Task: estimate the HSE06 hybrid DFT result for orthorhombic Cu2CdGeTe2S2 [Pmn21, orthorhombic].
Answer: theoretical energy gap 1.55 eV

Q: What does r²SCAN+rVV10 give for rock-salt RbI [Fm-3m]?
A: The mean atomic volume is 48.7 Å³/atom.
When it is measured, the volume is 49.47 Å³/atom (diffraction).

Q: What does r2SCAN meta-GGA give for the (11-20) hexagonal Hf5BSb3 surface [P63/mcm, hexagonal]?
A: The WF is 4.24 eV.

Q: What does r²SCAN's bands fitted to HSE06's (with spin-orbit coupling) give for tetragonal LaAgOSe [P4/nmm, tetragonal]?
A: The Eg used (HSE06+SOC) is 2.06 eV.